Calculated properties

Ga2Al2NAsP2 in Cm by RPBE (remark: doubtful: it includes the strain energy of another functional's geometry) -> energy of formation -0.5 eV per atom
KAlF4 in I-4m2 by PBE+D3(BJ) -> energy of formation -3.3 eV per atom
B$_{4}$RuZn in No. 25 by PET-OMat-S (machine-learned potential) -> energy of formation 0.2 eV per atom
Pt4Pd in C2/m by r²SCAN (remark: doubtful: it includes the strain energy of another functional's geometry) -> energy of formation 0.0 eV per atom
GeSe$_{2}$Sn in No. 26, ultrathin sheet, layer number N = 1 by DFT-LDA -> energy of formation -0.2 eV per atom
ZnSiO3 in C2/m by MACE-MPA-0+D3(BJ) (machine-learned potential) -> energy of formation -2.3 eV per atom [experimental value: ZnSiO3 (phase not stated): formation enthalpy -306.95 kcal/mol (298 K)]
GeSiO4 in P21 by PW91 (remark: doubtful: it includes the strain energy of another functional's geometry) -> energy of formation -2.2 eV per atom
PdPtSi$_{2}$ in No. 26 by GGA-PBEsol -> energy of formation -0.7 eV per atom
Cr$_{2}$P$_{3}$W in No. 187 by r²SCAN -> energy of formation -0.4 eV per atom
EuAu5 in P6/mmm by MACE-MPA-0 (machine-learned potential) -> energy of formation -0.4 eV per atom
Ge$_{2}$HfRu$_{2}$Sr in No. 31 by GGA-PBE -> energy of formation -0.4 eV per atom
Cl$_{6}$CsRbSn in No. 216 by GGA-PBE -> energy of formation -1.6 eV per atom
KO$_{3}$Ta in No. 148 by MACE-MPA-0+D3(BJ) (machine-learned potential) -> energy of formation -2.8 eV per atom [experimental value: KO3Ta (perovskite, Pm-3m): formation enthalpy -1408 kJ/mol (powder, calorimetry)]
CClGa in No. 164 by optB88-vdW (remark: doubtful: it includes the strain energy of another functional's geometry) -> energy of formation -0.2 eV per atom
Li5PCl2 in P2/m by GGA-PBE -> energy of formation -1.2 eV per atom
CMg$_{2}$OSr in No. 156 by vdW-DF-cx (remark: doubtful: it includes the strain energy of another functional's geometry) -> energy of formation -0.9 eV per atom
HfPtSe$_{4}$ in No. 164 by vdW-DF -> energy of formation -0.9 eV per atom
PtSn4-type IrSn$_{4}$ by GGA-PBE -> energy of formation -0.2 eV per atom
GeMg$_{4}$N$_{8}$Si$_{2}$Sn in No. 1 by MACE-MPA-0 (machine-learned potential) -> energy of formation -0.9 eV per atom
10H-I$_{2}$Pb in No. 156, ultrathin sheet, layer number N = 1 by PBE+D3(BJ) -> energy of formation -0.9 eV per atom
rutile IrO$_{2}$ by GGA-PBE -> energy of formation -0.8 eV per atom [experimental value: formation enthalpy -57.4 kcal/mol (298 K)]
Pt$_{3}$W in No. 139 by GGA-PBE -> energy of formation -0.2 eV per atom
Al$_{2}$Ga in No. 139 by GGA-PBE -> energy of formation 0.0 eV per atom
Ge4SSe3 in Pm by rev-vdW-DF2 -> energy of formation -0.3 eV per atom